First-principles data

## Au3Cu [#221]
GGA-PBE results
remark: doubtful: it includes the strain energy of another functional's geometry
formation energy: 0.02 eV atom⁻¹
experiment: Au3Cu (phase not stated): formation enthalpy -16.1 kJ/mol, or -0.0417 eV/atom (298 K)

## HfSSe [#187], As incorporated on the Se sublattice, 1 of 8 replaced
r2SCAN+D3(BJ) results
a-axis lattice constant: 3.619 Å
c-axis lattice parameter: 12.54 Å
average of the 3 shortest interatomic distances from the doping site: 2.580 Å
relative variation of the volume per atom: 0.706 %

## AgP2BiSe6 [R-3]
PET-OMat-S+D3(BJ) (machine-learned potential) results
V/N: 24.9 Å³/atom
experiment: volume 25.30 Å³/atom (293 K, diffraction)

## NbP [#109], neutral antisite P on the Nb sublattice, 36-site supercell, μ_P at the P-rich limit
GGA-PBEsol results
remark: doubtful
formation enthalpy: 1.93 eV

## MnSb, slab cut parallel to the (11-20) plane, ~8 Å thick, outermost Mn replaced by Ti
GGA-PBEsol results
electronic density of states near the Fermi level (within about 0.2 eV): 0.837 states/eV per atom
near-EF spin polarization: 44.00 %
largest atomic spin magnetic moment: 2.909 μ_B

## MoGeSi [#107], (100) surface, thickness t = 6.6 Å
GGA-PBEsol results
electron work function: 4.71 eV

## TiWGe [P-62m], (10-10) surface, 6.1 Å film
GGA-PBEsol results
γ_surf: 2.41 J/m2

## Heusler MnCo2Si [Fm-3m], (110) surface, 3.9 Å film
GGA-PBEsol results
electronic density of states near the Fermi level (within about 0.2 eV): 0.916 states/eV per atom
near-EF spin polarization: 9.78 %
largest atomic spin magnetic moment: 3.143 μ_B

## MoSSe [#8], freestanding sheet, 1-layer
r2SCAN+rVV10 results
CBM depth below vacuum: 4.20 eV

## Cu3Fe [#123]
EAM (force field) results
G_VRH: 40.87 GPa
VRH Young's modulus: 111.2 GPa
elastic constant C11: 223.1 GPa
elastic constant C12: 62.81 GPa
elastic constant C13: 119.1 GPa
elastic constant C33: 149.0 GPa

## Li9BiSb2 [Immm]
vdW-DF2 results
V/N: 19.3 Å³/atom

## Si3GeO8 [C2]
PBE+D3(BJ) results
remark: doubtful: it includes the strain energy of another functional's geometry
formation energy: -2.50 eV atom⁻¹

## YCl3 [#12], freestanding sheet, 1-layer
GGA-PBE results
CBM depth below vacuum: 3.35 eV

## In3Ga2As4Sb [Imm2]
GGA-PBE results
remark: without LO-TO splitting
top zone-centre optical mode: 236 cm⁻¹

## Al2CuRu [#67]
r²SCAN results
remark: doubtful: it includes the strain energy of another functional's geometry
formation energy: -0.54 eV atom⁻¹

## Si4Ge3C [#160], Ga incorporated on the Si sublattice (site 2 of 2), (111)-oriented, in-plane biaxial strain of +3%, 1 of 16 sites doped
GGA-PBE results
remark: doubtful
electronic density of states near the Fermi level (within about 0.4 eV): 0.174 states/eV per atom